DFT results

mercury nickel sulfide (HgNiS$_{2}$) (space group C2/m)
functional: HSE06
calculated band gap: 1.75 eV

cesium mercury chloride (CsHgCl$_{3}$) (space group I4/mcm), start: r²SCAN
functional: GW (G₀W₀@r²SCAN)
calculated band gap: 1.88 eV

lanthanum nickel germanide (LaNi$_{2}$Ge$_{2}$) (space group I4/mmm)
functional: r2SCAN
calculated band gap: 0.00 eV
measured: band gap = 0 eV (a metal, no gap)

chalcopyrite GaCuTe$_{2}$
functional: HSE06
calculated band gap: 1.39 eV
measured: band gap = 1.2 eV

Na5Mn24O48 (space group P4/m)
functional: r²SCAN+U
calculated band gap: 0.00 eV

rubidium vanadium cobalt hydride (RbVCoH$_{6}$) (space group C2/m)
functional: r2SCAN
calculated band gap: 0.00 eV

lithium silver aluminum sulfide (LiAgAl$_{2}$S$_{4}$) (space group I-4)
functional: PBE
calculated band gap: 2.64 eV

NaAs$_{2}$F$_{7}$ (space group Pmmn)
functional: HSE06
calculated band gap: 6.23 eV

barium rhenium nitride (BaReN$_{2}$) (space group I-42d)
functional: r2SCAN
calculated band gap: 0.00 eV

lutetium scandium chromium nitride (Lu$_{2}$Sc$_{5}$Cr$_{3}$N$_{10}$) (space group C2)
functional: HSE06+D3
calculated band gap: 1.52 eV

titanium platinum antimonide (Ti$_{3}$Pt$_{4}$Sb$_{4}$) (space group R3m)
functional: HSE06
calculated band gap: 0.00 eV

Cd3ZnS4 (space group P-4m2)
functional: r2SCAN
calculated band gap: 1.70 eV

BeScAlS4 (space group Pnma)
functional: HSE06 with spin-orbit coupling
calculated band gap: 2.57 eV

LiAlS$_{2}$O$_{8}$ (space group C2/m)
functional: HSE06
calculated band gap: 7.93 eV

Gd2Ni2In (space group Cmmm)
functional: r2SCAN
calculated band gap: 0.00 eV

Ta8HgSe (space group P4mm)
functional: r²SCAN+rVV10
calculated band gap: 0.00 eV

ScAgP$_{2}$Se$_{6}$ (space group P-31c)
functional: HSE06
calculated band gap: 2.39 eV

platinum thorium chloride (PtTh$_{2}$Cl$_{2}$) (space group P-3m1)
functional: r2SCAN
calculated band gap: 0.00 eV

BiAgSCl$_{2}$ (space group Cmcm)
functional: r²SCAN+D4
calculated band gap: 1.33 eV

cubic perovskite PbGeO$_{3}$
functional: HSE06
calculated band gap: 0.86 eV
measured: PbGeO3 (phase not stated): optical gap = 3.94 eV (powder, nanostructure, flower-like microstructures of nanorods 100-300 nm wide, optical absorption edge)

spinel SnMn$_{2}$O$_{4}$
functional: r²SCAN+U
calculated band gap: 0.35 eV

SmSCl (space group Pmmn)
functional: HSE06
remark: 4f levels left out
calculated band gap: 3.59 eV

CrLi$_{4}$Se$_{2}$Br$_{3}$ (space group P-3m1)
functional: r²SCAN+rVV10
calculated band gap: 1.27 eV

sodium lanthanum titanium oxide (NaLaTiO$_{4}$) (space group Ama2)
functional: DD-r²SCANH with spin-orbit coupling
calculated band gap: 7.04 eV

thiospinel Ti$_{2}$CuS$_{4}$ (space group Fd-3m)
functional: r²SCAN+rVV10
calculated band gap: 0.00 eV
measured: band gap = 0 eV (a metal, no gap)

titanium niobium bromide (TiNb$_{2}$Br$_{7}$) (space group I4/mmm)
functional: HSE06
calculated band gap: 0.84 eV

cesium magnesium iridium fluoride (CsMgIrF$_{6}$) (space group Imma)
functional: r2SCAN
calculated band gap: 2.13 eV

barium lead oxide (Ba$_{3}$PbO$_{5}$) (space group P4/mmm)
functional: r²SCANh
calculated band gap: 2.17 eV

GeN (space group P-3m1)
functional: HSE06
calculated band gap: 1.73 eV

potassium palladium fluoride (KPdF$_{3}$) (space group Pm-3m)
functional: HSE06
calculated band gap: 3.61 eV

CoAsS (space group P2$_{1}$3)
functional: HSE06
calculated band gap: 1.76 eV
measured: CoAsS (cobaltite, Pca21): band gap = 0.5 eV

copper hafnium selenide (CuHf$_{3}$Se$_{6}$) (space group P-31m)
functional: r2SCAN
calculated band gap: 0.00 eV